r2SCAN gives rhombohedral Sc4O3N (R-3m) a shear modulus of 131 GPa and a Young's modulus of 320 GPa.
r2SCAN predicts that cubic Rb2LiFeF6 (Fm-3m) has a volume of 14 Å³ per atom. Experimentally, Rb2LiFeF6 (R-3m) has a volume of 14.37 Å³/atom (diffraction).
r²SCANh predicts that NdTiTaO6 (P312) (remark: 4f levels left out) has a calculated band gap of 4.9 eV.
r2SCAN gives the tetragonal Sr4PtSb2(112) surface (I-42d) a surface energy of 0.6 J/m².
HSE06 predicts that Ba5Bi6 (Fdd2) has a calculated band gap of 0.8 eV.
r²SCAN+rVV10 predicts that WAsS (R-3m) has a formation energy of -0.4 eV per atom.
r²SCAN+rVV10 predicts that orthorhombic NdScTe6 (Pmmn) has a volume of 30 Å³ per atom.
r²SCAN+rVV10 predicts that monoclinic ZnIn4SnN6 (P21) has a density of 6.83 g/cm³, an energy above competing phases of 7 meV/atom and a cohesive energy of 3.85 eV/atom.
r2SCAN gives orthorhombic Ga3AlO6 (Pna21) a volume of 10 Å³ per atom.
r²SCAN+D4 gives Bi4As4O11S (P-1) a formation energy of -1.3 eV per atom.
r²SCAN+rVV10 predicts that orthorhombic Na3Cu3SeS2 (Cmcm) has a volume of 22 Å³ per atom.
r2SCAN predicts that the (20-7) surface of Ta2W3Si10 (C2/m) has a surface energy of 2.4 J/m².
r2SCAN predicts that tetragonal PbLa4SnS8 (I-4) has a net magnetic moment of 0.0 μB per atom.
r²SCAN+rVV10 predicts that trigonal SrGe2S2 (P-3m1) has a volume of 26 Å³ per atom.
HSE06 gives PbSe4 (P1) a calculated band gap of 1.2 eV.
r²SCAN+U predicts that cubic Th2Ti2O7 (Fd-3m) has a net magnetic moment of 0.0 μB per atom.
r2SCAN gives tetragonal GaZr2NbO8 (I-42m) a bulk modulus of 222 GPa.
r²SCAN+U predicts that MgRh2TiO6 (R3) has a share of the positive part of the expansion at 300 K that modes with a negative Grüneisen parameter cancel, by r2SCAN+U of 0.00 % and a mean linear thermal expansion at 300 K in the full quasi-harmonic approximation by r2SCAN+U of 6.0 10⁻⁶/K.
r2SCAN gives La2HfO5 (Pnma) a formation energy of -3.8 eV per atom.
r²SCAN+U gives monoclinic CuHg3O4 (C2/c) a bulk modulus of 81 GPa.
r2SCAN gives tetragonal TaVIr2Ge2 (P-4m2) a shear modulus of 79 GPa and a Young's modulus of 211 GPa.
r²SCAN+rVV10 gives rhombohedral ErOCl (R-3m) (remark: 4f moments left out) a net magnetic moment of 0.0 μB per atom.
r²SCAN+rVV10 predicts that tetragonal Sr3PdH4O (P4/mmm) has a density of 4.96 g/cm³, an energy above competing phases of 161 meV/atom, a cohesive energy of 3.52 eV/atom and a states at Fermi level of 0.41 per eV per atom.
HSE06+D3 gives orthorhombic InSbTe3 (Pnma) a net magnetic moment of 0.0 μB per atom.
Meep, on r²SCAN predicts that Ca3LaGe4 (Imm2) has a wire-grid extinction ratio at 365 nm of 33.8 dB and a wire-grid transmittance at 365 nm of 65 %.
r2SCAN predicts that Li5Si2B12 (C2) has a calculated band gap of 0.0 eV.
r2SCAN predicts that CrB-type CaSi (Cmcm) (spin-orbit: if heavy) has a resistivity at 300 K of a square wire 8 nm wide in r2SCAN, with any correction for spin-orbit coupling of 42.4 μΩ cm and a product of density and phonon-limited resistivity at 300 K of 88.4 μΩ cm g/cm³.
HSE06 predicts that rhombohedral LiSr4CeCd4P7 (R3m) (temperature: 300) has a lattice thermal conductivity along c at 300 K by the Boltzmann equation in HSE06 of 1.90 W/(m K).
Boltzmann equation in r²SCAN, with Si's mass set to 72.6 gives tetragonal BeSiN2 (P-4m2) (temperature: 300, mass of: Si, mass: 72.6) a share of the lattice thermal conductivity that is tunnelling between modes at 300 K by the Boltzmann equation in r2SCAN, with one element's mass changed of 0.03 %, a share of the heat-carrying phonons' scattering that is by four-phonon collisions at 300 K by the Boltzmann equation in r2SCAN, with one element's mass changed of 1.4 %, a free path beyond which half of the heat is carried at 300 K by the Boltzmann equation in r2SCAN, with one element's mass changed of 201.7 nm, a lattice thermal conductivity along a at 300 K by the Boltzmann equation in r2SCAN, with one element's mass changed of 228.14 W/(m K), a lattice thermal conductivity along b at 300 K by the Boltzmann equation in r2SCAN, with one element's mass changed of 228.14 W/(m K) and a lattice thermal conductivity along c at 300 K by the Boltzmann equation in r2SCAN, with one element's mass changed of 103.11 W/(m K).
r2SCAN gives tetragonal BaRuIrB2 (I-4m2) a calculated band gap of 0.0 eV.
Boltzmann equation in the hybrid HSE06 predicts that triclinic Sn4WO11 (P-1) (temperature: 300) has a mean lattice thermal conductivity at 300 K by the Boltzmann equation in HSE06 of 14.02 W/(m K), a lattice thermal conductivity in its worst direction at 300 K by the Boltzmann equation in HSE06 of 9.26 W/(m K), a ratio of the best direction's lattice thermal conductivity to the worst's at 300 K by the Boltzmann equation in HSE06 of 1.87, a mean width of the phonons, as a share of their frequency, at 300 K by the Boltzmann equation in HSE06 of 0.89 % and a share of the lattice thermal conductivity that is tunnelling between modes at 300 K by the Boltzmann equation in HSE06 of 3.25 %.
r²SCAN+U predicts that tetragonal MgNiO2 (P4/mmm) (temperature: 300, grain: 20) has a share of the heat-carrying phonons' scattering that is by four-phonon collisions at 300 K by the Boltzmann equation in r2SCAN+U of 7.3 % and a free path beyond which half of the heat is carried at 300 K by the Boltzmann equation in r2SCAN+U of 287.8 nm.